PbVO3Cl (Pnma): calculated and measured properties

Band gap: calculated: PBE0, on the r2SCAN+rVV10 structure 3.91 eV; TASK, on the r2SCAN+rVV10 structure 2.71 eV; LAK, on the r2SCAN+rVV10 structure 2.45 eV; mBJ, on the r2SCAN+rVV10 structure 2.59 eV; SCAN 2.45 eV; r2SCAN0, on the r2SCAN+rVV10 structure 4.11 eV; LC-ωPBE, on the r2SCAN+rVV10 structure 8.26 eV; PBE0 4.19 eV; r²SCAN 2.41 eV; LDA 1.83 eV; HSE 3.18 eV; GGA-PBE 2.26 eV; r2SCAN with its own U and V, on the r2SCAN+rVV10 structure 3.67 eV; r2SCAN+D4 2.45 eV | measured: 2.25 eV (powder, diffuse reflectance)